C22H12N4 (P-1): calculated and measured properties

### Volume
| source | value | notes |
|---|---|---|
| r²SCAN+rVV10 | 10.33 Å³/atom | calculated |
| measured | 10.80 Å³/atom | 100 K, diffraction |